Experimentally, NiTiO3 (R-3) has a volume of 10.11 Å³/atom (diffraction). Within DFT-PBEsol, ilmenite NiTiO3 (R-3) is found to have a volume of 9.8 A^3/atom.

Within DFT-r2SCAN, BaCaCdP2 (Cmc21) (on the lattice of BaCaZnP2) is found to have a mean nearest-neighbor separation of 2.741 angstrom and an average distance from the Cd site to its 4 nearest neighbors of 2.622 angstrom.

Within SCAN+rVV10, Ba5V5O14 (P-3m1) (at 8 GPa) is found to have a D(E) averaged from about 0.4 eV below to about 0.4 eV above EF of 0.258 states/eV per atom, a spin polarization P close to the Fermi level of 94.27 % and a highest spin magnetic moment among all atomic sites of 1.964 μB.

Within optB88-vdW, PbSn4ZnSe6 (P2/m) is found to have a D(E) averaged from about 0.4 eV below to about 0.4 eV above EF of 0.081 states/eV per atom.

Within DFT-HSE06, MgCd4S4Te (R3m) (+2.4% uniaxial deformation along [0001], cell otherwise fixed) is found to have a theoretical smallest direct gap of 0.688 eV, a strain-induced change in total energy of 4.176 meV atom⁻¹ and a stress along the uniaxial loading direction (positive for tension) of 2.073 GPa.

Within TASK, Ba2CdF6 (I4/mmm) (remark: doubtful) is found to have a harmonic mean of the directional hole effective masses of 1.637 m0.

When unstrained MnB2 (P6/mmm) is measured, the saturation moment per atom is 0.19 μB (per Mn atom, corrected for Mn3B4 impurity). MnB2 (P6/mmm) (+1.2% [0001] uniaxial strain) was studied in DFT-PBEsol, where its total magnetic moment per atom equals 0.00 μB/atom.

Within PET-MAD-S 1.6 (machine-learned potential), Rb2MgCdF6 (Fm-3m) is found to have a longitudinal sound speed in the polycrystalline material of 4.909 km s⁻¹, a transverse wave speed cT in a polycrystalline solid of 2.663 km s⁻¹ and a Debye temperature from elastic constants of 358.2 K.